Calculated properties

rev-vdW-DF2 run on TiSeTe in P-6m2, +3% biaxial strain in the (0001) plane, other dimensions held finished: mean density of states in a window of roughly ±0.2 eV centred on EF = 0.591 states/eV per atom, E_strained − E_unstrained = 13.88 meV/atom, mean in-plane stress σ∥ (positive = tensile) = 3.090 GPa
DFT-PBE run on Mg4ScNbO8 in I-4 finished: average volume per atom = 14 A^3/atom
DFT-r2SCAN run on Ti2TaNbAl12 in Pmmm, +2% uniaxial strain along [100] finished: average volume per atom = 16 A^3/atom
DFT-PBEsol run on Na2PdC2 in P-3m1, +1.2% biaxial strain in the (0001) plane (remark: without LO-TO splitting) finished: ω_max(Γ) = 1843 cm^-1 [observed: unstrained Na2PdC2 (P-3m1): highest zone-centre phonon = 1862 cm⁻¹ (powder, Raman)]
PBE+D3(BJ) run on MgSiN2 (magnesium silicon nitride) in P3m1 finished: calculated smallest direct gap = 1.601 eV [observed: MgSiN2 (Pna21): smallest direct gap = 6.35 eV (film, optical transmittance)]
DFT-PBEsol run on Sc2MgO4 in R3m finished: average volume per atom = 12 A^3/atom
DFT-PBE run on CoAl in P3m1 finished: calculated energy band gap = 0.0 eV [observed: CoAl (Pm-3m): band gap = 0 eV (metallic, no gap)]
Stillinger-Weber (force field) run on CdHgSTe in P3m1, +1% uniaxial strain along [0001] finished: E_strained − E_unstrained = 0.586 meV/atom, uniaxial stress σ (positive in tension) = 0.657 GPa
DFT-r2SCAN run on WS2 (tungsten disulfide), free-standing 2D crystal, -0.8% biaxial strain in its plane finished: average nearest-neighbor distance = 2.405 angstrom, distance between the outermost atomic planes = 3.137 angstrom, d_min(W–first shell) = 2.405 angstrom, maximum distance from W to its first-shell neighbors = 2.405 angstrom
DFT-PBE run on TiSO5 in Pnma, +1.6% biaxial strain in the (100) plane, other dimensions held finished: average nearest-neighbor distance = 1.575 angstrom, d_min(S–first shell) = 1.467 angstrom, maximum distance from S to its first-shell neighbors = 1.498 angstrom
DFT-PBEsol run on Sr2ZnH6 in I4/mmm finished: calculated density = 4.058 g/cm3, average nearest-neighbor distance = 2.048 angstrom, unit-cell parameter a = 3.861 angstrom, cell length c = 13.54 angstrom, mean Sr-site bond distance (CN = 8) = 2.568 angstrom
MACE-MPA-0 (machine-learned potential) run on Li6ZnCl8 in Fm-3m (remark: without LO-TO splitting) finished: ω_max(Γ) = 386 cm^-1
PBE+D3 run on ordered AlAs0.5Sb0.5 in R3m, -1.6% biaxial strain in the (0001) plane (remark: doubtful: it includes the strain energy of another functional's geometry) finished: E_strained − E_unstrained = 0.739 meV/atom
DFT (LDA) run on KHF2 (potassium bifluoride) in I4/mcm, -0.75% uniaxial strain along [100] finished: cell length c = 6.519 angstrom, calculated density = 2.679 g/cm3, average nearest-neighbor distance = 1.517 angstrom, d_min(F–first shell) = 1.143 angstrom, maximum distance from F to its first-shell neighbors = 1.143 angstrom, mean lateral strain ε_lat = 0.250 % [observed: unstrained KHF2 (I4/mcm): density = 2.37 g/cm³; unstrained KHF2 (tetragonal, I4/mcm): a = 5.681, c = 6.824 Å]
AM05 run on NaAgHgTe2 in P-4m2 (remark: without LO-TO splitting) finished: ω_max(Γ) = 193 cm^-1
DFT-PBE run on In8TeSeS6 in Cm, -1.5% biaxial strain in the (010) plane finished: hole effective mass (harmonic mean over directions) = 0.794 m_e